Calculated properties

Sc2HfB6 (P6/mmm), neutral Hf-on-Sc antisite, 27-atom cell by r2SCAN => density of states within about 0.4 eV of the Fermi energy 0.215 states/eV per atom
stannite-type Cu₂HgSnTe₄, substitutional germanium impurity at the mercury site, 1 out of 4 by LDA (remark: doubtful: it includes the strain energy of another functional's geometry) => substitution energy E_sub 0.9 eV
Y₂Ni₂Ga (Immm, No. 71) by PBEsol => average volume per atom 18 Å³ per atom
CeAg2In (Fm-3m) by PBEsol => average volume per atom 21 Å³ per atom [experiment: volume 22.45 Å³/atom (diffraction)]
SrSn₂O₃ (Cmcm, No. 63) by MACE-MPA-0 (machine-learned potential) => average volume per atom 19 Å³ per atom
famatinite Cu₃SbS₄ (I4̄2m, No. 121), substitutional titanium impurity at the antimony site, 1 out of 4 by SevenNet-l3i5 (machine-learned potential) => substitution energy E_sub -3.1 eV
BaCaZnIn (F4̄3m, No. 216) by HSE06 => density of states within about 0.4 eV of the Fermi energy 0.624 states/eV per atom
wolframite-type MgWO4 (P2/c), (001) surface, 9.9 Å film by LAK => CBM depth below vacuum 3.8 eV
ordered Ge₁.₇₅Si₀.₂₅C (P3m1, No. 156), neutral carbon vacancy defect (site 1 of 4), 36-atom supercell, referenced to the pure elements by BEEF-vdW (remark: doubtful: it includes the strain energy of another functional's geometry) => defect formation enthalpy ΔH_f -3.5 eV
ordered Cd₀.₅Hg₁.₅GeTe₄ (C2, No. 5) by HSE06 => directionally averaged hole effective mass (harmonic mean) 0.230 m_0, enthalpy of mixing ΔH_mix from the I4̄2m end members Hg₂GeTe₄ and Cd₂GeTe₄ 0.503 meV per atom
In₃Al₂N₂P₃ (R3m, No. 160), (112̄0) slab, film 3.8 angstroms in thickness by HSE06 => calculated E_gap 2.8 eV
SrCrF4 (I4/mcm) by LAK => maximum atom-resolved spin moment 3.704 Bohr magnetons
ScIrCoSn (F-43m), (110) surface, 8.9 Å film by PBEsol => surface energy 1.5 J/m²
HfTi₄MoN₆ (C2/m, No. 12), neutral interstitial oxygen, calculated in a cell of 36 atoms by BEEF-vdW => density of states within about 0.4 eV of the Fermi energy 0.385 states/eV per atom
CaPd₄Sn₂ (I4/mcm, No. 140), (101) slab, film 8.7 angstroms in thickness by PBEsol => density of states within about 0.2 eV of the Fermi energy 0.444 states/eV per atom
GeSiCSn (Pmm2), (010) surface, 5.6 Å film by BEEF-vdW (remark: doubtful) => work function Φ 4.8 eV
ordered Ba₀.₅Sr₁.₅Zn₄AlSn₃ (Fmm2, No. 42) by PBEsol => enthalpy of mixing ΔH_mix from the P4̄m2 end members Ba₂Zn₄AlSn₃ and Sr₂Zn₄AlSn₃ 1.867 meV per atom
CaSnTeO₆ (P312, No. 149) by PBEsol => Debye temperature from elastic constants 434.7 K
Ti2CrZn (P4/mmm), (110) surface, 4.3 Å film by PBEsol => density of states within about 0.2 eV of the Fermi energy 1.084 states/eV per atom
V₈CrW₃ (C2/m, No. 12) by PBEsol => bulk modulus K 233 GPa
CoPtNi₂Al₂ (P4mm, No. 99) by PET-OMat-S (machine-learned potential) => bulk modulus K 172 GPa
Mg₂NiGa₃, (010)-oriented film, around 8 Å in thickness, indices relative to the ordered structure's axes, outermost Mg exchanged for In by PBEsol => work function Φ 4.2 eV
Tl₂Cu₂ZrS₄ (C2/m, No. 12), neutral sulfur-on-copper antisite, 27-atom supercell, referenced to the pure elements by LDA (remark: doubtful: it includes the strain energy of another functional's geometry) => defect formation enthalpy ΔH_f 0.9 eV
Sc3IrGa5 (P-62m), (10-10) surface, 11.4 Å film by PBEsol => surface energy 1.7 J/m²